Simulation summary

DFT-r2SCAN gives CrSi2 in P6422 (-1.5% biaxial strain in the (0001) plane) an E_strained − E_unstrained of 8.065 meV/atom and a mean in-plane stress (negative in compression) of -7.675 GPa.

SevenNet-l3i5 (machine-learned potential) predicts that GaAlCdTe4 in I-4 (remark: without LO-TO splitting) has a top zone-centre optical mode of 303 cm-1.

DFT-r2SCAN predicts that HfZrO4 in Cmmm has a frequency of the lowest Γ-point optical mode (negative values denote imaginary frequencies) of 113.8 cm-1.

MACE-MPA-0 (machine-learned potential) gives yttrium hexaboride in Pm-3m a K_0 of 168 GPa. Measurements on it find a bulk modulus of 165.9 GPa (cubic CaB6-type, 300 K, synchrotron X-ray diffraction in diamond anvil cell).

DFT (LDA) gives a sheet of WMoTe4 a computed min. direct gap of 1.210 eV.

SevenNet-0+D3(BJ) (machine-learned potential) gives Sn2CdMgO6 in R3 a K_0 of 141 GPa.

r2SCAN+rVV10 predicts that Ti2ZrSi2Ge in Cmmm (at 10 gigapascals) has a DOS within ~0.2 eV of E_F of 0.470 states/eV per atom.

DFT-PBEsol predicts that Hg4Pb4S7Se in Cm (remark: doubtful) has a conduction-band effective mass of 0.35 m_e.

DFT-r2SCAN predicts that Sr2Ag2AsSb in P-6m2 (remark: doubtful) has a DOS within ~0.2 eV of E_F of 0.012 states/eV per atom.

DFT (LDA) gives NbZrHfS6 in P3m1 (remark: doubtful: it includes the strain energy of another functional's geometry) a ΔE_f of -1.50 eV per atom.

DFT (LDA) gives Mg2GeSiN4 in Pc (+2.25% uniaxial strain along [100]) a longest N bond length in the first coordination shell of 2.114 Å and a ⟨ε_⊥⟩ of -0.464 %.

HSE06@PBE predicts that Al2BAs3 in P3m1 has a computed min. direct gap of 1.109 eV.

PBE+D3(BJ) predicts that cobalt(II) sulfide in P4/nmm has a DOS within ~0.2 eV of E_F of 0.818 states/eV per atom, a Fermi velocity averaged over the Fermi surface of 3.054 10⁵ m/s, a spin polarization near E_F of 34.15 %, a maximum atom-resolved spin moment of 0.364 Bohr magnetons, a directionally averaged bare plasma frequency of 4.104 eV and a Drude plasma frequency for light polarized in the basal plane of 4.889 eV.

DFT-PBEsol gives RuTiO4 in P21/c (at 2.5 gigapascals) a DOS within ~0.4 eV of E_F of 0.644 states/eV per atom, a spin polarization near E_F of -12.11 % and a maximum atom-resolved spin moment of 0.308 Bohr magnetons.

HSE06@PBE predicts that GaB3N3As in Cm (at 4 gigapascals) (remark: doubtful: the step to a band edge, which was taken from another method's bands, may not hold here) has a computed min. direct gap of 1.221 eV.

revPBE gives yttrium niobate in P-4m2 a V/N of 12.1 Å3/atom. In experiments on YNbO4 (C2/c), the volume is 12.22 Å³/atom (diffraction).

DFT (LDA) predicts that Sc2InGaO6 in R3 (+0.5% biaxial strain in the (0001) plane) has a conduction-band effective mass of 0.44 m_e.

DFT-r2SCAN predicts that Ti2LaS4I in P4/mmm has a DOS within ~0.2 eV of E_F of 0.555 states/eV per atom.

DFT-PBE predicts that lanthanum gallate in Imma has a computed energy gap of 3.55 eV. When LaGaO3 (Pnma) is measured, the band gap is 4.4 eV.

DFT-r2SCAN predicts that AlIn2AsSb2 in P3m1 (biaxially strained by +2% in the (0001) plane) has a strain along the (0001) plane normal of -1.170 %.

PET-OMat-S (machine-learned potential) predicts that C15 Mo2Zr in Fd-3m (remark: without LO-TO splitting) has a top zone-centre optical mode of 322 cm-1.

PBE+rVV10L predicts that In2NSe in R-3m (in the In2NTe lattice) has a DOS within ~0.2 eV of E_F of 0.286 states/eV per atom and a Fermi velocity averaged over the Fermi surface of 8.477 10⁵ m/s.

DFT-PBEsol predicts that Co4GeSi3 in R3 (biaxially strained by +2% in the (0001) plane) has a strain along the (0001) plane normal of -1.449 %.

r2SCAN+D3(BJ) gives WNbSe3Te in P3m1 (uniaxial [1-100] strain of +2%) a DOS within ~0.2 eV of E_F of 0.522 states/eV per atom, an E_strained − E_unstrained of 3.953 meV/atom and a σ_uniaxial (tensile > 0) of 2.899 GPa.

DFT-PBE predicts that MoWN2 in Pmm2 (uniaxial [001] strain of -1.2%) has a DOS within ~0.2 eV of E_F of 0.509 states/eV per atom and a Fermi velocity averaged over the Fermi surface of 5.583 10⁵ m/s.

SevenNet-0 (machine-learned potential) predicts that IrRu6 in P-3m1 (biaxially strained by +0.8% in the (10-10) plane) has an E_strained − E_unstrained of 0.750 meV/atom and a mean in-plane stress (negative in compression) of 1.042 GPa.

PET-OMAD-S (machine-learned potential) gives GeSi3 in Pmm2 a V/N of 20.6 Å3/atom.

WC gives half-Heusler titanium cobalt antimonide (uniaxial [110] strain of -1.2%) a computed energy gap of 1.02 eV.

MACE-MPA-0 (machine-learned potential) gives lithium iron(III) oxide in R-3m (remark: doubtful: the cell is unstable against strain in DFT) a Voigt–Reuss–Hill shear modulus of 60.00 GPa, a polycrystalline Young's modulus (Hill) of 153.3 GPa, an elastic modulus C11 of 264.5 GPa, an elastic modulus C12 of 89.01 GPa, an elastic modulus C13 of 37.32 GPa and an elastic modulus C33 of 199.2 GPa.

MACE-MPA-0 (machine-learned potential) predicts that AlGaSc2O6 in R3 has a K_0 of 187 GPa.

PBE+D3(BJ) predicts that BiSbS3 in R3m (uniaxial [1-100] strain of -3%) has an a-axis lattice constant of 3.866 Å, a lattice constant c of 27.53 Å, a volumetric mass density of 5.856 g/cm³, an average nearest-neighbour interatomic distance of 2.711 Å, a minimum distance from S to its nearest neighbors of 2.637 Å and a longest S bond length in the first coordination shell of 2.947 Å.

DFT-PBE predicts that Ni2HoSb2 in P4/nmm has a ΔE_f of -0.54 eV per atom.